Cd3ZnS3Te (space group P3m1), +2% uniaxial strain along [11-20] | r²SCAN | volume: 26.3 Å^3/atom
Cr2NiAu (space group P4/mmm), uniaxial strain ∥ [110]: +2.4% | HSE (remark: doubtful) | volume: 15.5 Å^3/atom
rock-salt HgTe (space group Fm-3m), at 4 GPa | HSE | volume: 26.3 Å^3/atom; vs measured: HgTe (F-43m) at ambient pressure: volume 34.01 Å³/atom (diffraction)
CoNi4Ag3 (space group P4mm), (100) plane strained biaxially by +1.5% | GGA-PBEsol | volume: 12.9 Å^3/atom
Sn2Ge3Se5 (space group Immm), (001) plane strained biaxially by -1.5% | GGA-PBEsol | volume: 22.9 Å^3/atom
NbMoSe4 (space group R3m) | r2SCAN+D3(BJ) | volume: 21.1 Å^3/atom
VMoPt14 (space group Imm2) | GGA-PBEsol | volume: 14.9 Å^3/atom
Ba2SrCu3As3 (space group R32), uniaxial strain ∥ [11-20]: +1% | GGA-PBEsol | volume: 23.4 Å^3/atom
GaCu2Ag (space group P4/mmm) | HSE | volume: 14.2 Å^3/atom
Pb2MgSnS4 (space group Pmm2) | r²SCAN | volume: 24.0 Å^3/atom
MgAu2SiS4 (space group I-42m) | GGA-PBEsol | volume: 20.8 Å^3/atom
lanthanum stannate pyrochlore | GGA-PBEsol | volume: 13.9 Å^3/atom
HgZnSSe (space group P63mc) | MACE-MPA-0 (machine-learned potential) | volume: 25.3 Å^3/atom
Zr4S2Se5Te (space group P3m1) | r2SCAN+D3(BJ) | volume: 25.4 Å^3/atom
silicon tetrahydride (space group I-43m), (111) plane strained biaxially by -1.6% | r2SCAN+D3(BJ) (remark: doubtful: two programs disagree under rVV10) | volume: 12.8 Å^3/atom
Rb2PbBr4 (space group C2/m) | GGA-PBEsol | volume: 36.2 Å^3/atom
VRe (space group P21/m) | PET-OMat-S (machine-learned potential) | volume: 14.2 Å^3/atom
Au6ZnGa (space group Fmmm) | PET-OMat-S (machine-learned potential) (remark: doubtful: it relaxed to a cell whose proportions differ from the given one's by over 8%) | volume: 17.3 Å^3/atom
carbon bisulfide (space group R-3c) | MACE-MPA-0+D3(BJ) (machine-learned potential) (remark: doubtful: it relaxed to a cell whose proportions differ from the given one's by over 8%) | volume: 26.1 Å^3/atom
ZrFe5B2 (space group Immm), ferromagnetic order | GGA-PBEsol | volume: 10.7 Å^3/atom
MgCu2I4 (space group I-42m) | HSE | volume: 33.6 Å^3/atom
plumbic oxide (space group Pnma) | r²SCAN | volume: 13.4 Å^3/atom; vs measured: PbO2 (P42/mnm): volume 13.88 Å³/atom (diffraction)
In4Al2PAs5 (space group P3m1) | r²SCAN | volume: 26.1 Å^3/atom
chalcopyrite zinc germanium diarsenide, at a pressure of 0.5 GPa | DFT-LDA | volume: 21.6 Å^3/atom; vs measured: ZnGeAs2 (I-42d) at ambient pressure: volume 22.40 Å³/atom (diffraction)
C18H16Cl2N4Pd (space group P-1), at a pressure of 1.5 GPa | r2SCAN+D3(BJ) | volume: 9.4 Å^3/atom; vs measured: C18H16Cl2N4Pd (P-1) at ambient pressure: volume 10.46 Å³/atom (100 K, diffraction)
V2CoIrSi2 (space group P-4m2), uniaxial strain ∥ [110]: +1% | HSE | volume: 14.1 Å^3/atom
silver metasilicate (space group P2_12_12_1) | r²SCAN | volume: 13.4 Å^3/atom; vs measured: volume 13.35 Å³/atom (diffraction)
Hf3TiTa4Si4 (space group Amm2), uniaxial strain ∥ [010]: -1% | BEEF-vdW | volume: 17.5 Å^3/atom
NbVRu3Si2 (space group R3m), (0001) plane strained biaxially by +1% | SevenNet-0 (machine-learned potential) | volume: 15.1 Å^3/atom
MnFe2Co4Pt2 (space group P3m1), (0001) plane strained biaxially by -1% | MACE-MPA-0 (machine-learned potential) | volume: 12.6 Å^3/atom
Ge2Si3 (space group Imma) | MACE-MPA-0 (machine-learned potential) | volume: 21.4 Å^3/atom
PdSn3P4 (space group Amm2) | GGA-PBEsol | volume: 24.0 Å^3/atom